DFT results

MgCd5S4Se2 [Cm] was studied in r²SCAN, where its atomic volume equals 26.1 A^3/atom.
LaRuSn [P4/nmm, no. 129] was studied in r²SCAN, where its atomic volume equals 25.3 A^3/atom.
Within r²SCAN, NaRhF6 [R-3, no. 148] is found to have an atomic volume of 14.0 A^3/atom.
Within TM, RbK2NaI4 [P2/m, no. 10] is found to have an atomic volume of 41.6 A^3/atom.
FeCo3Cu2 [P2/m, no. 10] was studied in GGA-PBEsol, where its atomic volume equals 10.8 A^3/atom.
Al3N2P [I-4m2, no. 119] was studied in DFT-LDA, where its atomic volume equals 12.8 A^3/atom.
Within HSE, Ga2NAs [P3m1, no. 156] (+0.5% (0001) biaxial strain) is found to have an atomic volume of 16.8 A^3/atom.
ZnS [P3m1] (+2% biaxial strain in the (10-10) plane) was studied in r2SCAN+D3(BJ)-ATM, where its atomic volume equals 19.8 A^3/atom. In the lab, unstrained ZnS (4-layer polytype, P63mc) shows a volume of 19.81 Å³/atom (diffraction).